SmNbO4 [C2/c] was studied in DFT (PBEsol), where its highest spin magnetic moment among all atomic sites equals 4.929 Bohr magnetons.
Within r2SCAN+D3(BJ), VMoO5 [P4/n] is found to have a highest spin magnetic moment among all atomic sites of 0.723 Bohr magnetons. Experiment gives it an ordered moment of 0.41 μB (for V, 2 K, neutron powder diffraction).
Within r2SCAN+rVV10, a (110) slab of CaIrO3-type CoNaF3 (8.5-Å-thick slab) is found to have a highest spin magnetic moment among all atomic sites of 2.692 Bohr magnetons.
Cu3V2O8 (copper(II) orthovanadate) [P2_1/c, #14] was studied in BLYP (remark: not the ground state; doubtful: the moment doesn't fit the electron count, so bands are partly filled on this k-mesh), where its highest spin magnetic moment among all atomic sites equals 0.488 Bohr magnetons.
Within DFT (PBEsol), a Mo_V center (site 1 of 2) in LiPVO4F [P-1, #2] (x_Mo = 16.7%) (remark: doubtful: two programs disagree under PBEsol) is found to have a highest spin magnetic moment among all atomic sites of 1.723 Bohr magnetons.
Within hybrid DFT (HSE06), a (010) surface slab of VCa2O4 (approximately 14 Å thick, indexed in the ordered unit cell, with Mg on the outermost Ca sites) is found to have a highest spin magnetic moment among all atomic sites of 0.877 Bohr magnetons.
Co2BaP2O8 [P-3, #147] was studied in LDA+U, where its highest spin magnetic moment among all atomic sites equals 2.700 Bohr magnetons.
Within PBEsol+SOC, Ni3Ba2NaO6 [Fmmm, #69] is found to have a highest spin magnetic moment among all atomic sites of 0.337 Bohr magnetons and a largest orbital moment magnitude on any atom of 0.042 Bohr magnetons.